1. SrAg4PbO4 in C2: HSE06@PBE calculated minimum direct energy gap 3.062 eV
2. rhombohedral RhCo3Pt in R3m, +1.6% biaxial strain in the (0001) plane: MACE-MPA-0 (machine-learned potential) strain energy Es 9.007 meV per atom, average of the two in-plane principal stresses (tension taken as positive) 6.693 GPa
3. monoclinic ordered Na0.5Li0.5MnO2 in P2, -1% uniaxial strain along [001]: PBEsol volume per atom 9.9 Å3/atom
4. monoclinic HfPtSe4 in P2/m, +2% biaxial strain in the (100) plane, other dimensions held: PBE+D3(BJ) mean nearest-neighbour (NN) spacing 2.584 Å, minimum first-shell coordination distance d_min of Se 2.557 Å, distance from selenium to the furthest atom in its first coordination sphere 2.687 Å
5. tetragonal LaLuAl2O6 in I-42m: PBEsol cell parameter a 5.242 Å, unit cell dimension c 7.516 Å, ρ 7.459 g/cm3, mean nearest-neighbour (NN) spacing 1.987 Å, minimum first-shell coordination distance d_min of O 1.879 Å, distance from oxygen to the furthest atom in its first coordination sphere 1.901 Å
6. monoclinic ordered WS1.2Se0.8 in Cm: r2SCAN+D3(BJ) minimum first-shell coordination distance d_min of W 2.393 Å, distance from tungsten to the furthest atom in its first coordination sphere 2.535 Å
7. NaNiGe2O6 in C2/c: PBE+U largest local spin magnetic moment μ_spin 1.570 Bohr magnetons
8. GdAlO3 in P3m1: PBE+D3(BJ) formation enthalpy -2.99 eV atom⁻¹; vs measured: GdAlO3 (perovskite, Pnma): formation enthalpy = -1785 kJ/mol, or -3.7001 eV/atom (298 K)
9. L10 CoNi in P4/mmm: vdW-DF-cx average DOS within approximately ±0.2 eV of the Fermi level 1.122 states/eV per atom, Fermi-surface average of vF 3.351 10⁵ m/s, spin polarization near EF -73.09 %, largest local spin magnetic moment μ_spin 1.608 Bohr magnetons; vs measured: CoNi (alloy, Fm-3m): ordered moment = 1.8 μB (for Co, neutron diffuse scattering)
10. orthorhombic Mg5HgO6 in Cmmm, at 5 GPa: PBEsol average DOS within approximately ±0.4 eV of the Fermi level 0.023 states/eV per atom
11. rhombohedral ordered Ba2Zn0.5Cd0.5Sn in R-3m: SevenNet-0 (machine-learned potential) elastic stiffness c44 5.60 GPa
12. Cu3Au-type Pd3Sn, +0.5% uniaxial strain along [111]: PBE strain energy Es 0.230 meV per atom, longitudinal stress in uniaxial tension (+) or compression (−) 0.876 GPa
13. sinoite (Si2N2O), +1% uniaxial strain along [010]: GLLB-SC calculated electronic band gap 7.85 eV
14. Ni in Fm-3m: LDA net magnetization 0.61 μB/atom; vs measured: saturation moment per atom = 0.6 μB (bulk)
15. monoclinic Al3As2Sb in P2/m: rev-vdW-DF2 (remark: doubtful: it includes the strain energy of another functional's geometry) formation enthalpy -0.13 eV atom⁻¹
16. monoclinic ordered Bi2S0.5Se0.5Te2 in C2/m, at 4 GPa: PBE+D3(BJ) volume per atom 28.7 Å3/atom
17. hcp Ir, +3% biaxial strain in the (11-20) plane: PBE εzz (z normal to the (11-20) plane) -1.806 %
18. hexagonal Cr4ZnSiC2 in P-6m2, +1.6% biaxial strain in the (0001) plane: PBEsol εzz (z normal to the (0001) plane) -1.283 %
19. orthorhombic ordered Ta0.5Nb0.5As0.5P0.5 in Imm2, -1.6% biaxial strain in the (100) plane: PBEsol cell parameter a 3.392 Å, lattice parameter b 3.350 Å, unit cell dimension c 11.26 Å, ρ 9.857 g/cm3, mean nearest-neighbour (NN) spacing 2.529 Å, minimum first-shell coordination distance d_min of Nb 2.503 Å
20. hexagonal ScVSe2Te2 in P-6m2: rSCAN average DOS within approximately ±0.2 eV of the Fermi level 0.406 states/eV per atom, spin polarization near EF 22.47 %, largest local spin magnetic moment μ_spin 1.214 Bohr magnetons
21. cubic V2C in Fd-3m: PBEsol lowest optical-branch frequency at the BZ center (negative for an imaginary mode) 198.0 cm^-1
22. tetragonal Ge2CO2 in I-4m2: GW (G0W0 from PBE) calculated minimum direct energy gap 2.663 eV
23. rhombohedral ordered In0.5Ga0.5P0.5As0.5 in R3m, +0.5% biaxial strain in the (0001) plane: PET-OMat-S (machine-learned potential) strain energy Es 0.532 meV per atom, average of the two in-plane principal stresses (tension taken as positive) 0.665 GPa
24. tetragonal SrMgF4 in P4/mmm: PBEsol calculated minimum direct energy gap 5.680 eV